Computed values

In the lab, Al2O3 (R-3c) shows a volume of 8.49 Å³/atom (298 K, diffraction). When rhombohedral Al2O3 [R3m] is calculated with PET-MAD-S 1.6+D3(BJ) (machine-learned potential), the volume is 9.0 Å³ per atom.

As measured, SiO2 (P42/mnm) has an optical gap of 8.75 eV (single crystal, 290 K, optical absorption threshold). We ran SCAN on β-quartz SiO2 and found that its calculated smallest direct gap is 6.372 eV.

When γ-GaSe [R3m] (under biaxial strain of +2.4% in the (0001) plane) is calculated with r²SCAN+D3(BJ), the lowest optical phonon at the zone centre (negative if imaginary) is 60.35 cm⁻¹.

We ran PBE+U on rhombohedral GdLaNi7 [R-3m] and found that its lattice constant a is 5.015 Å and its lattice constant c is 36.33 Å.

When tetragonal ThNi2Ge2 [I4/mmm] (under biaxial strain of +0.75% in the (001) plane) is calculated with SevenNet-l3i5 (machine-learned potential) (remark: without LO-TO splitting), the highest zone-center phonon is 225 cm⁻¹.

When NaLiTa2O6 [Amm2] is calculated with SevenNet-0 (machine-learned potential), the volume is 12.6 Å³ per atom.

When NbP [I41md] (+1% biaxial strain in the (100) plane) is calculated with PET-MAD-S 1.6 (machine-learned potential), the energy relative to the unstrained cell is 2.819 meV/atom and the mean in-plane stress, positive in tension is 2.782 GPa.

We ran EAM (force field) on orthorhombic ordered W0.5Mo0.5 [Cmmm] (+2.4% biaxial strain parallel to (100), zero out-of-plane strain) (remark: without LO-TO splitting) and found that its highest zone-center phonon is 239 cm⁻¹.